Crystal; Space group; System; Method; Volume [Å³ per atom]; experimental value
CdHg5S4Te2; P3m1; +2% uniaxial strain along [11-20]; Stillinger-Weber (force field); 27.7; -
BaCa2PAs; P4mm; -; SCAN; 36.2; -
H2Rb2Te; C2/c; -; LDA; 27.8; -
Ir2Ni; P-3m1; -; SCAN+rVV10; 12.6; -
TiRu3; P63/mmc; -; r2SCAN; 14.0; -
COZr4; P2/m; -; WC; 16.3; -
ordered Ti0.5Zr0.5TaN2; Pmm2; -; r2SCAN; 10.7; -
orthorhombic indium vanadate; -; -1.6% uniaxial strain along [100]; PET-OMat-S+D3(BJ) (machine-learned potential); 13.9; unstrained InVO4 (Cmcm): volume = 13.53 Å³/atom (diffraction)
NaZn2GaO4; I-42m; +1% biaxial strain in the (110) plane; CHGNet 0.3.0 (machine-learned potential); 13.0; -
ordered Mg0.5Zn0.5S0.75Te0.25; P3m1; -; WC; 23.7; -
LaMo5; P4/mmm; -; r2SCAN; 18.2; -
BeZnS2; Pmc21; -; PET-MAD-S 1.6 (machine-learned potential); 16.9; -
zinc-blende HgSe; F-43m; +1% biaxial strain in the (110) plane; PBEsol; 29.1; unstrained HgSe (F-43m): volume = 28.15 Å³/atom (diffraction)
Cu4KNb2S8Tl; Pm; -; PBEsol; 22.5; -
C2HgN2S2; C2/m; at 1 GPa; optPBE-vdW; 19.5; C2HgN2S2 (C2/m) at ambient pressure: volume = 20.12 Å³/atom (diffraction)
Fe4Pt5; I4/mmm; -; HISS; 14.7; -